{"compound": "barium cuprate", "space_group": "Pmma", "method": "LDA+U", "theoretical band gap [eV]": 0.00}
{"compound": "y-yttrium disilicate", "method": "PBE", "arithmetic mean of the Voigt and Reuss shear moduli [GPa]": 58.84, "Young's modulus (Voigt–Reuss–Hill average) [GPa]": 148.8, "Poisson's ratio from the Hill-averaged bulk and shear moduli": 0.264, "longitudinal wave velocity of the polycrystalline aggregate [km/s]": 6.811, "transverse elastic wave velocity in the polycrystal [km/s]": 3.855, "experiment": "Y2Si2O7 (C2/m): shear modulus 65 GPa, Poisson's ratio 0.32; Y2Si2O7 (beta (type C), C2/m): Young's modulus 188 GPa (ceramic, 300 K, nanoindentation)"}
{"compound": "cubic lead zirconate", "method": "BLYP", "mean atomic volume [Å³ per atom]": 15.2, "experiment": "PbZrO3 (Pbam): volume 14.27 Å³/atom (100 K, diffraction)"}
{"compound": "B2 AuCd", "space_group": "Pm-3m", "method": "SevenNet-l3i5 (machine-learned potential)", "remark": "without LO-TO splitting", "highest optical phonon frequency at Γ [cm-1]": 98}